According to DFT (r2SCAN), Ir$_4$Ti$_3$HfY$_2$ (C222, No. 21) (uniaxially strained by -1.6% along [100]) has a volume of 20 Å³ per atom. According to DFT-PBEsol, Zn$_{10}$PtPd (C2/m, No. 12) has a volume of 14 Å³ per atom. At the r2SCAN-L level, PbBaBO$_3$Br (P3, No. 143) ((0001) biaxial strain, ε$_∥$ = +2.4%, ε$_⊥$ = 0) shows a computed band gap of 4.1 eV. According to r2SCAN+D3(BJ)-ATM, AgKO (P4/nmm, No. 129) has a volume of 17 Å³ per atom. Measurements on AgKO (I-4m2) find a volume of 22.20 Å³/atom (diffraction). According to DFT (r2SCAN), chalcopyrite copper aluminum diselenide has a density of 4.776 g/cm³, a mean distance to the nearest neighbour of 2.407 Å, a lattice constant a of 5.595 Å, a lattice constant c of 11.04 Å and a mean distance from Al to its 4 nearest neighbours of 2.402 Å. Experimentally, it has a density of 4.7 g/cm³ (chalcopyrite) and a = 5.617, c = 10.92 Å (chalcopyrite, 298 K). At the rVV10 level, α-SnO (P4/nmm) shows a volume of 19 Å³ per atom. As measured, it has a volume of 18.13 Å³/atom (296 K, diffraction). At the DFT (LDA) level, α-quartz silica (uniaxially strained by +1% along [0001]) shows an energy relative to the unstrained cell of 0.193 meV/atom and a uniaxial stress, positive in tension of 0.992 GPa. At the optB88-vdW level, Ir3ZnGa2 (P4/mmm) (remark: doubtful: it includes the strain energy of another functional's geometry) shows an energy of formation of -0.3 eV per atom.